{"formula": "Bi4Si3O12", "sg": "I-43d", "observed": "optical gap = 4.35 eV (single crystal, transmission cut-off wavelength), density = 6.8 g/cm³ (single crystal)", "xc": "HSE", "computed direct gap E_g^dir [eV]": 5.46, "computed energy gap including spin-orbit interaction [eV]": 4.82, "D_calc [g/cm³]": 6.65, "E_hull (compound itself excluded from the hull) [meV/atom]": -32}
{"formula": "Rb3Cr7O12", "sg": "C2/m", "xc": "HSE", "computed direct gap E_g^dir [eV]": 3.83}
{"formula": "BeMgTe2", "sg": "#26", "xc": "HSE", "computed direct gap E_g^dir [eV]": 3.12, "computed energy gap including spin-orbit interaction [eV]": 2.85}
{"formula": "AcNaCs2H6", "sg": "#225", "xc": "r²SCAN", "computed direct gap E_g^dir [eV]": 2.83}
{"formula": "PtCaO3", "sg": "#148", "case": "nonmagnetic calculation", "xc": "r²SCAN", "computed direct gap E_g^dir [eV]": 2.12}
{"formula": "AgF3", "sg": "P21/c", "xc": "HSE", "computed direct gap E_g^dir [eV]": 1.57, "computed energy gap including spin-orbit interaction [eV]": 1.58}
{"formula": "ZnMgS2", "sg": "#122", "xc": "HSE", "computed direct gap E_g^dir [eV]": 3.98}
{"formula": "Bi2Ca6KSeCl5", "sg": "#107", "xc": "r²SCAN", "computed direct gap E_g^dir [eV]": 1.94}